With LDA, we obtain for the Mg4Pd5Bi (101) surface [P4/mmm] (9.5-Å-thick slab) (remark: doubtful: it includes the strain energy of another functional's geometry) a surface energy of 1.6 J/m². With LDA, we obtain for a Br dopant on an At site (Br_At) (2-fold site) in a sheet of LaAt3 (site fraction 1/24) (remark: doubtful: it includes the strain energy of another functional's geometry) a substitution energy of -1.1 eV. Calculations on the Sc3Pd2Al3Si (10-10) surface [P-62m] (18.4-Å-thick slab) with HSE06 (remark: doubtful: it includes the strain energy of another functional's geometry) yield a surface energy of 1.6 J/m². With HSE06, we obtain for the Bi3AsS3 (010) surface [P2_1/m] (6.2-Å-thick slab) a calculated band gap of 0.4 eV. With mBEEF, we obtain for a neutral Bi-on-Ag antisite (Bi_Ag) (site 2 of 2) in LiAg2BiCl6 [R3] (periodic cell with 30 atoms) a calculated widest gap near the Fermi level of 2.418 eV and a calculated gap between filled and empty levels of 2.418 eV. With r2SCAN+rVV10, we obtain for a neutral missing Nb atom (v_Nb) (site 1 of 2) in Nb2WSe2Te4 [P3m1] (periodic cell with 36 atoms) a mean outward shift of the defect site's first shell of neighbours of 0.013 Å and a largest shift of a host atom of 0.104 Å. Calculations on In substituting for Sn in CdSnPSb [I212121] (1 in 8) with rMS-RPBEl yield a calculated gap between filled and empty levels of 0.000 eV. Calculations on SbTeBr [P3m1] with SCAN+rVV10 yield a volume of 33 Å³ per atom. Calculations on a neutral missing N atom (v_N) (3-fold site) in LaZn3N3 [P6_3/mmc] (periodic cell with 42 atoms) with r2SCAN yield a largest spin moment on one atom of 0.140 μB. With PET-OMat-S (machine-learned potential), we obtain for the MgZrPdZn (110) surface [F-43m] (13.7-Å-thick slab) a surface energy of 1.3 J/m². Calculations on TaW2Mo [Imm2] with optB86b-vdW yield a density of states within about 0.2 eV of the Fermi level of 0.387 states/eV per atom and a mean Fermi velocity of 7.843 10⁵ m/s. With PBEsol+D3(BJ), we obtain for the AgPb2ClBr4 (100) surface [C2/m] (5.9-Å-thick slab) an ionization potential of 5.8 eV. With r2SCAN, we obtain for AgAu2InSb2 [P-4m2] a density of states within about 0.4 eV of the Fermi level of 0.345 states/eV per atom. Calculations on MoRh2Co [I4/mmm] with PET-OMat-S (machine-learned potential) yield a lowest optical phonon at the zone centre (negative if imaginary) of 141.0 cm⁻¹. With r2SCAN, we obtain for a Co dopant on a Cu site (Co_Cu) in MgPtCuIn [F-43m] (site fraction 1/8) a lattice constant a of 6.376 Å, a mean distance from the doped site to its 8 nearest neighbours of 2.758 Å and a change in volume per atom of -0.098 %. Calculations on the (10-10) facet of Sr2NH (strontium nitride hydride) [R-3m] (5.4-Å-thick slab) with sX-LDA yield an electron affinity of 2.3 eV. Calculations on alpha-sodium metavanadate [C2/c] with SOGGA yield a calculated smallest direct gap of 3.419 eV. In experiments on it, the band gap is 3.1 eV (powder, 295 K, diffuse reflectance). With HSE06, we obtain for the (110) surface of Sr2Zr3O8 [C2/m] (11.2 Å film) a calculated smallest direct gap of 5.344 eV. With PET-MAD-S 1.6 (machine-learned potential), we obtain for an Al dopant on an As site (Al_As) in Sc4GeAsTe2 [P2/m] (site fraction 1/4) a substitution energy of 3.6 eV. Calculations on Cs4Au2AsP [Amm2] with TASK yield a calculated band gap of 1.7 eV. Calculations on AlGaS2Se [Cc] with r2SCAN (remark: doubtful) yield a mean electron effective mass of 0.49 electron masses. With TPSSh, we obtain for Rb3TcO4 [I-42m] a calculated band gap of 1.8 eV. Calculations on an I dopant on a Te site (I_Te) (next to 1 Ag and 2 In) in AgIn5Te8 [P-42m] (site fraction 1/16) with PET-MAD-S 1.6+D3(BJ) (machine-learned potential) yield a substitution energy of -0.3 eV. Calculations on La4Cu4AsP3 [Imm2] with PET-OMat-S (machine-learned potential) yield a volume of 20 Å³ per atom.